Simulation summary

KAg₂AsO₄ (I4̄2m), -1.5% uniaxial strain along [110] | SevenNet-0 (machine-learned potential) | energy difference ΔE with respect to the unstrained lattice 0.400 meV atom⁻¹ | uniaxial tensile stress (negative in compression) -0.528 GPa
scandium niobate (ScNbO₄) (P4̄m2), at 3 GPa | PBE | volume 10.7 Å³ per atom
ordered Hf₀.₅Ti₀.₅B₂ (P6/mmm), +1.2% uniaxial strain along [0001] | r2SCAN | volume 9.3 Å³ per atom
SnCdO₂ (P4mm) | r2SCAN | conduction-band effective mass 0.38 m₀
ordered Cd₀.₅Zn₀.₅S (P3m1), -2% biaxial strain in the (11-20) plane | Stillinger-Weber (force field) | energy difference ΔE with respect to the unstrained lattice 8.715 meV atom⁻¹ | average of the two in-plane principal stresses (tension taken as positive) -3.218 GPa
TiCrCSi (R3m), -3% uniaxial strain along [0001] | rSCAN | electronic DOS in a window of about ±0.2 eV centered on the Fermi energy 0.792 states/eV per atom | average Fermi velocity 2.387 10⁵ m/s
NiCu2 (Fm-3m) | PBE (remark: doubtful: differences from other cells or methods may come from unequal k-meshes, smearings or other settings) | lowest zone-centre optic mode frequency (negative when imaginary) 175.6 cm-1
Nd₆RuFe₆In₁₆ (I4/mmm) | PBE | volume 22.4 Å³ per atom
Ga3AlO6 (Cm), +3% biaxial strain in the (001) plane, other dimensions held | HSE06@PBE | calculated bandgap 3.96 eV; vs experiment: Al0.5Ga1.5O3 (alloy, monoclinic beta, C2/m): band gap 5.15 eV (film, XPS energy loss onset)
ZrSnGe₂O₈ (Cmmm) | SevenNet-0 (machine-learned potential) | compression modulus 195 GPa
Nb2AsP (Cm), +1.6% uniaxial strain along [100] | PBE | electronic DOS in a window of about ±0.4 eV centered on the Fermi energy 0.300 states/eV per atom | energy difference ΔE with respect to the unstrained lattice 2.210 meV atom⁻¹ | uniaxial tensile stress (negative in compression) 2.851 GPa
Zr₃Ag (Pm3̄m) | MACE-MPA-0 (machine-learned potential) (remark: without LO-TO splitting) | maximum zone-center phonon frequency (no LO-TO splitting) 177 cm-1